Calculated properties

PBE+SOC predicts that rhombohedral CdCuSe2 (R3m) (on the lattice of CuZnSe2) has a density of states within about 0.2 eV of the Fermi level of 0.495 states/eV per atom and a mean Fermi velocity of 4.549 10⁵ m/s.
SevenNet-l3i5 (machine-learned potential) gives tetragonal WGeSi (I4mm) a bulk modulus of 216 GPa.
r2SCAN gives rorisite (CaFCl) a calculated band gap of 6.3 eV.
PBEsol gives orthorhombic ordered Ga0.5Al0.5P0.5As0.5 (Pmm2) (+0.5% biaxial strain in the (001) plane) a lowest optical phonon at the zone centre (negative if imaginary) of 59.13 cm⁻¹, a mean electronic relative permittivity of 10.54 and a long-wavelength refractive index (mean over directions) of 3.246.
HSEsol predicts that K4CrPtF12 (R-3m) (+1% biaxial strain in the (0001) plane) has a largest spin moment on one atom of 1.722 μB.
PBEsol predicts that cubic GaAg2Tb (Fm-3m) (-2.4% uniaxial strain along [001], other dimensions held) has a magnetic moment of 1.5 μB/atom.
B3LYP+D3(BJ)-ATM predicts that tetragonal NbBa2ScO6 (P4/mmm) (+4.5% biaxial strain in the (001) plane) has a calculated smallest direct gap of 2.249 eV.
SevenNet-0 (machine-learned potential) gives alpha-CaF2 a volume of 14 Å³/atom. In experiments on CaF2 (Fm-3m), the volume is 13.50 Å³/atom (100 K, diffraction).
PBE predicts that tetragonal ZrCo2SrO6 (P4/mmm) (at 12 GPa) (remark: doubtful) has a density of states within about 0.2 eV of the Fermi level of 0.308 states/eV per atom.
r2SCAN gives tetragonal ScYN2 (P4/mmm) (+2% uniaxial strain along [110]) a volume of 13 Å³/atom.
PBEsol gives monoclinic Ga3GdO6 (Cm) an electron effective mass of 0.27 m_e.
PBE gives face-centered cubic Pd (remark: doubtful) a bulk modulus of 168 GPa. In the lab, Pd (Fm-3m) shows a bulk modulus of 189 GPa (fcc, 293 K, adiabatic).
MACE-MPA-0 (machine-learned potential) predicts that trigonal ordered CdS0.75Se0.25 (P3m1) has a volume of 27 Å³/atom.
PW91 predicts that Ba2ZrTiO6 (P4/mmm) (+2% uniaxial strain along [110], other dimensions held) has a calculated smallest direct gap of 1.914 eV.
PBE+D3(BJ) gives monoclinic NbFeSe4 (Cm) a volume of 20 Å³/atom.
PBEsol gives monoclinic Zr5Hf2CN6 (Cm) (+2.4% biaxial strain in the (001) plane) a density of states within about 0.4 eV of the Fermi level of 0.301 states/eV per atom, an energy relative to the unstrained cell of 20.55 meV/atom and a mean in-plane stress, positive in tension of 11.45 GPa.
MACE-MPA-0 (machine-learned potential) predicts that orthorhombic Nb2TaN3 (Amm2) (+3% uniaxial strain along [010]) has an energy relative to the unstrained cell of 15.10 meV/atom and a uniaxial stress, positive in tension of 14.54 GPa.
LDA gives alpha-NiS (P63/mmc) a density of states within about 0.2 eV of the Fermi level of 0.585 states/eV per atom and a mean Fermi velocity of 3.747 10⁵ m/s.
PBE gives orthorhombic Ga4AsBi3 (Amm2) (on the lattice of Ga4AsSb3) a density of states within about 0.2 eV of the Fermi level of 0.098 states/eV per atom.
PBE predicts that Heusler Co2MnSi (at 2.5 GPa) has a volume of 11 Å³/atom. Experimentally, Co2MnSi (Fm-3m) at ambient pressure has a volume of 11.09 Å³/atom (diffraction).
PBE gives tetragonal NbSiC2 (P-4m2) a density of states at the Fermi level of 0.661 states/eV per atom and a mean Fermi velocity of 3.431 10⁵ m/s.
LDA predicts that trigonal ordered InTe0.25Se0.25S0.5 (P3m1) has a volume of 28 Å³/atom.
MS2 predicts that Al4P3As (Pm) has a hole mass (harmonic mean over directions) of 0.429 m_e.
PBE predicts that orthorhombic In2Ca2O5 (Ima2) has a volume of 15 Å³/atom.